{"compound": "Co3CeB2", "space_group": "#191", "method": "r2SCAN", "V/N [Å3/atom]": 11.0, "observed": "volume = 11.23 Å³/atom (diffraction)"}
{"compound": "NbNa3Se4", "space_group": "#43", "method": "HSE06", "calculated min. direct gap [eV]": 2.54, "bandgap calculated with spin–orbit coupling (SOC) [eV]": 2.51}
{"compound": "Mg38GeO40", "space_group": "Cmmm", "method": "HSE06", "V/N [Å3/atom]": 9.4}
{"compound": "Hf2N2Te", "space_group": "#71", "system": "elements: metals", "method": "r2SCAN", "minimum site-exchange energy of two unlike atoms [eV]": 10.17}
{"compound": "ReW5La4O24", "space_group": "#1", "system": "spin polarization neglected", "method": "HSE06", "V/N [Å3/atom]": 15.4}
{"compound": "PtRe2W6C7", "space_group": "#164", "method": "r2SCAN", "calculated density [g/cm^3]": 16.63, "energy relative to competing phases [meV per atom]": 45, "cohesive energy Ec [eV atom⁻¹]": 7.76, "Fermi-level density of states [per eV per atom]": 0.21}
{"compound": "Ge5O25As6", "space_group": "#148", "system": "neutral V_{O} defect", "method": "r2SCAN", "ΔM_tot per vacancy [Bohr magnetons]": 0.00}
{"compound": "ReW3Zr2(10-13) surface", "space_group": "#194", "method": "r2SCAN", "surface formation energy [J/m²]": 3.07}
{"compound": "Mg2Sn2AsP3", "space_group": "C2", "method": "an optimally tuned hybrid (PBE-based)", "tuned short-range Fock exchange fraction α [%]": 23.5, "spread of the Wannier function used for tuning [Å²]": 2.91}
{"compound": "K3Ba70B24O72P23", "space_group": "#12", "method": "HSE06", "calculated bandgap [eV]": 1.54}
{"compound": "Ca5Bi2I4", "space_group": "P2/m", "method": "r2SCAN+rVV10", "calculated density [g/cm^3]": 4.57, "energy relative to competing phases [meV per atom]": 50, "cohesive energy Ec [eV atom⁻¹]": 3.47}
{"compound": "K3SbO4(011) surface", "space_group": "#13", "method": "r2SCAN+rVV10", "surface formation energy [J/m²]": 0.47}